Simulation summary

Formula; Symmetry; System; experiment; Method; Remark; Formation energy from the elements [eV atom⁻¹]
HfMo3Te8; Pm; -; -; rVV10; -; -0.2
LaInGa; #187; -; -; SevenNet-0 (machine-learned potential); -; -0.6
Nb4CN2; #139; -; -; DFT (LDA); doubtful: it includes the strain energy of another functional's geometry; -1.3
GaVC2; P63mc; -; -; PET-OMat-S (machine-learned potential); -; 0.4
ordered WSe1.5Te0.5; #44; 36% unlike-species pairs, Imm2 ordering; -; rVV10; -; -0.3
Sc2Al3BN6; #8; -; -; PET-MAD-S 1.6 (machine-learned potential); -; -1.4
Mn2Au; #63; -; -; DFT (r2SCAN); doubtful: it includes the strain energy of another functional's geometry; -0.1
hexagonal CdS; -; -; formation enthalpy -161.9 kJ/mol (hexagonal); PET-OMat-S (machine-learned potential); -; -0.6
ReO3-type WO3; -; -; formation enthalpy -843 kJ/mol (ReO3 type); DFT-PBE; -; -2.1
TaWMo2S8; #156; -; -; MACE-MPA-0 (machine-learned potential); doubtful: it includes the strain energy of another functional's geometry; -0.9
SnGeSi3; R3m; -; -; r2SCAN+SOC; doubtful: it includes the strain energy of another functional's geometry; 0.1
Cs2TaVS6; #225; -; -; DFT (LDA); doubtful: it includes the strain energy of another functional's geometry; -1.1
BiSe3; R3m; -; -; PBE+D4; -; 0.1
ordered Cd0.2Zn0.8Se; #160; -; -; LAK; doubtful: it includes the strain energy of another functional's geometry; -0.9
Sr2HfSnO6; #123; -; -; DFT-PBE; -; -2.8
SrV2Nb2O9; #41; -; -; PBE+U; -; -2.9
MgSnO2; #25; 75% unlike-species pairs, Pmm2 ordering; -; PBE+D3(BJ); -; -1.8
Mn2Fe4CdSn; #166; -; -; MACE-MPA-0 (machine-learned potential); -; 0.3
ScInTe3; P3m1; -; -; r2SCAN+D3(BJ); -; -0.7
Pb3SnS4; P4/mmm; -; -; PET-OMAD-S (machine-learned potential); -; -0.5
La2SbF2Cl; #99; -; -; DFT-PBE; -; -2.7
MnFeCo; P3m1; -; -; DFT (LDA); -; -0.1
Ag4GeCS6; #8; -; -; DFT-PBE; -; 0.0
Cd3B2Pb3C2; #187; -; -; PET-OMAD-S (machine-learned potential); -; 1.2
MoAlN2; #156; -; -; DFT-PBEsol; -; -0.7
SrCaPt3O8; #160; -; -; DFT (r2SCAN); doubtful: it includes the strain energy of another functional's geometry; -1.5
GeSe2; #194; -; GeSe2 (P21/c): formation enthalpy -102 kJ/mol (by combustion calorimetry in fluorine); PET-OMAD-S (machine-learned potential); doubtful: it includes the strain energy of another functional's geometry; 0.0
TiMoN2; #174; -; -; MS2; doubtful: it includes the strain energy of another functional's geometry; -1.0
Ru4Ge3C; #146; -; -; PET-MAD-S 1.6+D3(BJ) (machine-learned potential); -; 0.0
Pt2S2SeTe; #6; -; -; PET-OMat-S (machine-learned potential); doubtful: it includes the strain energy of another functional's geometry; -0.2
W2AlN3; Immm; -; -; DFT-PBE; doubtful: it includes the strain energy of another functional's geometry; -0.6
Sn3Ge2Pb; #156; -; -; PET-OMat-S (machine-learned potential); -; 0.2